Computed values

[PBEsol] CoAlCu2 (P4mm): total magnetic moment per atom = 0.06 Bohr magnetons per atom
[PET-OMat-S (machine-learned potential)] Fe3Mn (P2/m, no. 10): volume per atom = 11.2 Å3/atom
[SevenNet-0 (machine-learned potential)] BiPb (P4/mmm, no. 123), lattice fixed to that of NaBi: Voigt–Reuss–Hill shear modulus = 6.43 GPa, isotropic Young's modulus in the Voigt–Reuss–Hill (VRH) scheme = 18.70 GPa, C11 = 80.36 GPa, C12 = 58.76 GPa, C13 = 67.02 GPa, C33 = 79.47 GPa
[PBEsol] Zr2Ag (Cmmm, no. 65): near-Fermi-level density of states (DOS, window half-width ≈ 0.4 eV) = 1.378 states/eV per atom
[HSE06] GeSe, sheet: calculated Eg^dir = 1.547 eV
[PBEsol] InBiSe3, two-dimensional structure, biaxial strain ε∥ = +0.75% (remark: without LO-TO splitting): highest phonon wavenumber at q = 0 (without LO–TO splitting) = 193 cm^-1
[PET-OMat-S (machine-learned potential)] MnFe (P4/mmm), -4.5% biaxial strain in the (100) plane: frequency of the lowest Γ-point optical mode (negative values denote imaginary frequencies) = 209.2 cm^-1
[LDA] GeOS (P4/nmm, no. 129): volume per atom = 13.0 Å3/atom
[rev-vdW-DF2] Cu3Fe3SSe5 (P3m1), +1% biaxial strain in the (0001) plane: strain along the (0001) plane normal = -0.975 %
[LDA] cubic Cu3As, uniaxial strain ε = -1.5% along [001]: volume per atom = 13.0 Å3/atom; vs measured: unstrained Cu3As (I-43d): volume 13.91 Å³/atom (diffraction)
[HSE06@PBE] 8H-ZnS: calculated Eg^dir = 3.342 eV; vs measured: band gap 3.83 eV (8H)
[PBEsol] Ga4YN5 (R-3m, no. 166): calculated bandgap = 0.62 eV
[HSE06] WZ GaAs: calculated Eg^dir = 0.970 eV; vs measured: GaAs (sphalerite, F-43m): band gap 1.43 eV (at Γ)
[PBEsol] Pb4Mg4S7Se (Cm), -0.5% biaxial strain in the (100) plane: direction-averaged hole mass mh (harmonic mean) = 0.370 m₀, E(ε) − E(0) = 0.199 meV/atom, ⟨σ∥⟩ (tension positive) = -0.214 GPa
[GFN1-xTB (tight binding)] GeC5Si2 (Cm, no. 8), uniaxial strain ε = -1% along [100]: calculated bandgap = 2.11 eV
[revPBE] CuRhLa2Sb4 (P-4m2, no. 115): heat of formation = -0.72 eV/atom